{"formula": "ThPd2Ge2", "case": "(100) film, about 8 Å thick, with Sn for the outermost Ge", "xc": "PBEsol", "DOS near E_F (about ±0.2 eV) [states/eV per atom]": 0.635}
{"formula": "InSr2", "sg": "P31m", "case": "Ag at the In position (6-fold site), 1-in-9 replacement", "xc": "r2SCAN", "DOS near E_F (about ±0.4 eV) [states/eV per atom]": 0.870}
{"formula": "tistarite (titanium(III) oxide)", "case": "Mg at the Ti position, 1-in-16 replacement", "xc": "PBEsol", "ΔE_sub [eV]": 0.02}
{"formula": "VTi3C2N2", "sg": "P4/mmm", "case": "Sn at the vanadium position, 1-in-4 replacement", "xc": "PET-OMAD-S (machine-learned potential)", "ΔE_sub [eV]": 5.24}
{"formula": "wurtzite-derived Mg2PN3", "case": "Sb at the P position, 1-in-12 replacement", "xc": "r2SCAN", "lattice parameter along the a axis [Å]": 9.770, "b [Å]": 5.672, "c-axis lattice parameter [Å]": 4.768, "average of the 4 shortest interatomic distances from the doping site [Å]": 1.942, "ΔV_atom/V_atom [%]": 2.123}
{"formula": "TlY2CsSe4", "sg": "P-6m2", "xc": "PBEsol", "total (electronic + ionic) dielectric constant": 15.5}
{"formula": "W3MoTa4N4", "sg": "I4mm", "xc": "PBEsol", "DOS near E_F (about ±0.4 eV) [states/eV per atom]": 0.237, "enthalpy of mixing ΔH_mix from the P4/nmm end members TaMoN and TaWN [meV per atom]": -0.727}
{"formula": "h-BN", "sg": "P63/mmc", "case": "sheet, 2 layers", "xc": "HSEsol", "computed bandgap [eV]": 5.70, "expt.": "BN (hexagonal, P63/mmc): band gap = 5.9 eV (monolayer, 298 K, approximate value)"}
{"formula": "Cu6Pt2Mn", "sg": "C2/m", "case": "(100) surface, 21.0 Å thick film", "xc": "BEEF-vdW", "remark": "not the ground state", "net spin moment [μB per atom]": 0.44}
{"formula": "CaBi", "sg": "P4/mmm", "case": "(110) surface, 5.2 Å film", "xc": "r²SCAN+D3(BJ)", "DOS near E_F (about ±0.2 eV) [states/eV per atom]": 0.963}
{"formula": "Heusler SnNi2Nb", "case": "In at the Sn position, 1-in-8 replacement", "xc": "optPBE-vdW", "remark": "doubtful: it includes the strain energy of another functional's geometry", "ΔE_sub [eV]": -0.11}
{"formula": "lead sulfide", "sg": "P2_1/m", "case": "(010) surface, 6.0 Å thick film", "xc": "HSE06", "ionization potential [eV]": 5.63, "expt.": "PbS (Fm-3m): ionisation energy = 5 eV (photoemission threshold)"}
{"formula": "K3F2Br", "sg": "Immm", "case": "(100) surface, 8.5 Å thick film", "xc": "PBEsol", "ionization potential [eV]": 5.13}
{"formula": "Bi2NiF8", "sg": "C2/m", "case": "two-dimensional structure, number of layers: 2", "xc": "HSE06", "remark": "not the ground state", "computed bandgap [eV]": 5.37}
{"formula": "MnPrGe", "sg": "P4/nmm", "case": "(100) surface, 8.0 Å thick film", "xc": "PBEsol", "surface energy γ [J/m^2]": 1.05}
{"formula": "AlMnF5", "sg": "Cmcm", "case": "Ge at the Al position, 1-in-6 replacement", "xc": "r2SCAN", "remark": "doubtful: the run may have ended in a false, metastable or unconverged electronic or spin state", "total spin magnetic moment of the cell [μB]": 31}
{"formula": "Li6NCl3", "sg": "P-3m1", "case": "(11-20) surface, 5.4 Å film", "xc": "TASK", "remark": "doubtful", "computed bandgap [eV]": 2.75}
{"formula": "Zr2ScP", "sg": "Cmcm", "case": "(001) surface, 12.5 Å thick film", "xc": "MS-PBEl", "remark": "doubtful: it includes the strain energy of another functional's geometry", "surface energy γ [J/m^2]": 2.02}
{"formula": "Zn5Co6Hf", "sg": "Cmmm", "case": "(010) surface, 6.1 Å thick film", "xc": "r2SCAN", "remark": "doubtful: the cells may be in different spin or electronic states, so their differences needn't come from the stated change", "WF [eV]": 4.56}
{"formula": "Al2Pd4YCa", "sg": "P-6m2", "case": "(11-20) surface, 4.3 Å thick film", "xc": "HSE12s", "computed bandgap [eV]": 0.00}
{"formula": "Hf2Ti3C2N3", "sg": "R-3m", "case": "neutral C vacancy, periodic cell with 40 atoms", "xc": "r2SCAN", "mean outward NN displacement Δr around the defect [Å]": 0.073, "largest atomic shift in the host crystal [Å]": 0.105}
{"formula": "AlInPSb", "sg": "Pmc2_1", "case": "neutral In vacancy, periodic cell with 32 atoms", "xc": "r2SCAN", "computed E_LUMO − E_HOMO [eV]": 0.000}
{"formula": "RbKGeF6", "sg": "P3m1", "xc": "SevenNet-0 (machine-learned potential)", "E_f [eV per atom]": -2.73}
{"formula": "mitrofanovite Pt3Te4", "xc": "PBEsol", "computed bandgap [eV]": 0.00, "expt.": "band gap = 0 eV (trigonal layered mitrofanovite, metallic, no gap)"}
{"formula": "Pd2Y7Se2", "sg": "Imm2", "case": "neutral Pd vacancy, 33-atom cell, chemical potentials of the pure elements", "xc": "PBEsol", "E_f [eV]": 2.59}
{"formula": "TaCsAs2O8", "sg": "C2/m", "xc": "PBEsol", "maximum phonon frequency at Γ (simulation cell) [cm-1]": 989.5}
{"formula": "CoMn3P4", "sg": "Pm", "xc": "PBEsol", "volume per atom [Å3/atom]": 11.1}
{"formula": "Bi2HgSn2", "sg": "P4/mbm", "case": "(100) surface, 12.9 Å thick film", "xc": "HSEsol+SOC", "remark": "doubtful", "WF [eV]": 4.09}
{"formula": "Ag8Cr", "sg": "I4/mmm", "case": "neutral Ag vacancy (next to 11 Ag and 1 Cr), supercell size: 27 atoms, chemical potential limit: Cr-rich", "xc": "LDA", "remark": "doubtful: it includes the strain energy of another functional's geometry", "E_f [eV]": 1.45}
{"formula": "AuPd2Y2", "sg": "P4/mbm", "xc": "HSE06", "remark": "doubtful: it includes the strain energy of another functional's geometry", "E_f [eV per atom]": -1.02}
{"formula": "Nb2Si3C5", "sg": "P3m1", "case": "Ge at the C position (site 3 of 5), 1-in-20 replacement", "xc": "PET-MAD-S 1.6 (machine-learned potential)", "ΔE_sub [eV]": 3.61}
{"formula": "GaTaO4", "sg": "C2/m", "xc": "MACE-MPA-0 (machine-learned potential)", "lowest zone-centre optic mode frequency (negative when imaginary) [cm-1]": 94.23}